With HSE06@PBE, we obtain for a sheet of GeSb2Se4 (-0.75% biaxial strain in its plane) (remark: doubtful) a VBM depth below vacuum of 4.99 eV.

With DFT (PBE), we obtain for orthorhombic SrSc2HfO6 in No. 44 (+1.5% (001) biaxial strain) a hole conductivity effective mass (directional harmonic mean) of 1.290 m₀.

Calculations on Rb2SrPbBr6 in P21/c with PET-OMat-S (machine-learned potential) yield a V/N of 40.0 Å³/atom.

With TPSS, we obtain for C15 CaIr2 in No. 227 a theoretical electronic band gap of 0.00 eV. In experiments on it, the band gap is 0 eV (C15, a metal, no gap).

With r2SCAN meta-GGA, we obtain for tetragonal PbF2 (plumbous fluoride) in No. 92 an average electron effective mass of 0.71 m₀.

Calculations on trigonal PbCdSSe in No. 156 (+1% axial strain along [11-20] at fixed cross-section) with r2SCAN meta-GGA yield a theoretical electronic band gap of 0.85 eV.

Calculations on rhombohedral SiC (carborundum) in No. 166 (-0.8% uniaxial deformation along [11-20]) with GFN1-xTB (tight binding) yield an E(ε) − E(0) of 0.776 meV atom⁻¹ and a uniaxial stress (tension positive) of -2.659 GPa.

Calculations on rhombohedral Rb4PtPdF12 in No. 166 (at 3 GPa) with PET-MAD-S 1.6+D3(BJ) (machine-learned potential) yield a V/N of 15.3 Å³/atom.

Calculations on NaAg4Cl5 in C2/m with PET-MAD-S 1.6 (machine-learned potential) yield a compression modulus of 42 GPa.

With PET-OMAD-S (machine-learned potential), we obtain for trigonal ordered Si0.5Ge0.25Sn0.25 in No. 156 (-2.25% uniaxial deformation along [1-100]) a V/N of 23.6 Å³/atom.

Calculations on orthorhombic TaCrCN in No. 25 with SCAN yield an average DOS within approximately ±0.2 eV of the Fermi level of 0.186 states/eV per atom and a mean carrier speed at the Fermi energy of 3.296 10⁵ m/s.

Calculations on orthorhombic SnHgSeTe in No. 25 (-2% uniaxial deformation along [001]) with WC yield a theoretical electronic band gap of 0.00 eV.

With PBE+SOC, we obtain for monoclinic Sn3Si2C3 in No. 6 an average DOS within approximately ±0.2 eV of the Fermi level of 0.055 states/eV per atom.

With EAM (force field), we obtain for trigonal TiTa3Co8 in No. 156 a compression modulus of 184 GPa.

With DFT (PBEsol), we obtain for hexagonal Fe3TlTe3 in No. 176 (+1% uniaxial deformation along [0001]) a V/N of 21.7 Å³/atom. In the lab, unstrained Fe3TlTe3 (P63/m) shows a volume of 22.84 Å³/atom (diffraction).

With MS2, we obtain for Fe7PtPd6 in P4/mmm an average DOS within approximately ±0.4 eV of the Fermi level of 0.617 states/eV per atom, a spin polarization near the Fermi level of -54.07 % and a largest local magnetic moment (spin contribution) of 3.059 Bohr magnetons.